Crystal, Space group, Case, Functional, Remark, Result, experiment
monoclinic gadolinium orthoniobate, -, -, DFT (r2SCAN), -, calculated width of the largest electronic gap close to EF 4.053 eV; calculated gap between the highest occupied and lowest unoccupied levels 4.053 eV, "band gap = 4.93 eV (monoclinic fergusonite, powder, UV-vis diffuse reflectance)"
In7AlP4As4, Pm, "Si replacing As (Si_As) (site 3 of 4), x_Si = 12.5%", hybrid DFT (HSE06), -, calculated width of the largest electronic gap close to EF 0.744 eV; calculated gap between the highest occupied and lowest unoccupied levels 0.000 eV, -
ZnAl2Se3Te, P1, "Cu replacing Zn (Cu_Zn), 1/5 substitution", hybrid DFT (HSE06), -, substitution energy E_sub 1.65 eV, -
Hf2Ru6B, Fm-3m, "C replacing B (C_B), 1/4 substitution", DFT (r2SCAN), -, electronic density of states near the Fermi level (within about 0.4 eV) 1.016 states/eV per atom, -
Rb2NbO3F, I4mm, -, DFT (r2SCAN), -, harmonic average of the effective mass of holes over crystal directions 1.663 m_0, -
BaMg2InGa, I4mm, "neutral Mg vacancy defect (Vac_Mg), 25 atoms per supercell", DFT (r2SCAN), -, mean outward relaxation of the nearest neighbours around the defect 0.041 Å; largest atomic shift in the host crystal 0.135 Å, -
GaAl3As2Sb2, P3m1, -, hybrid DFT (HSE06), -, calculated VBM–CBM gap 0.41 eV, -
RbKPtTe2 (100), Imm2, film thickness 4.0 Å, vdW-DF2, doubtful: it includes the strain energy of another functional's geometry, surface energy 0.46 J/m², -
ZrNi4P2, P4_2/mnm, -, DFT (LDA), -, electronic density of states near the Fermi level (within about 0.4 eV) 0.712 states/eV per atom, -
SrZn4O5, C2/m, -, revTPSS, doubtful: it includes the strain energy of another functional's geometry, formation energy from the elements -1.55 eV/atom, -
Ni9Hf7Ti2, Cm, -, MACE-MPA-0 (machine-learned potential), -, formation energy from the elements -0.41 eV/atom, -
MgPt2Si2, C2/m, -, DFT (r2SCAN), -, cell parameter a 5.489 Å; length of lattice vector b 6.850 Å; lattice parameter c 4.811 Å; crystal density 9.487 g/cm^3; average nearest-neighbor distance ⟨dNN⟩ 2.501 Å; interaxial angle β in the conventional cell 114.4 °, -